Computed values

When CdS (F-43m) is measured, the volume is 24.81 Å³/atom (diffraction). With PBEsol, we obtain for cadmium(II) sulfide in P3121, No. 152 (remark: doubtful) a volume of 22.0 Å³/atom.
Calculations on ordered In0.6Al0.4P in R3m, No. 160 with HSE06 yield an E_onset (α = 10 μm⁻¹) of 3.159 eV, a reflectance at 589 nm of 27.23 %, a n at 589 nm of 3.183, an imaginary refractive index (589 nm) of 0.003, a n at 193 nm of 1.908 and an imaginary refractive index (193 nm) of 2.836.
Calculations on Mg2Sc2S3Te2 in P-3m1, No. 164 (lattice parameters set to Mg2Al2S3Te2 values) with r2SCAN+D3(BJ) yield a calculated Eg of 1.63 eV.
Calculations on β-beryllium monoxide (-3% strain applied along the [100] axis) with LDA yield an electron band mass of 0.62 m_e.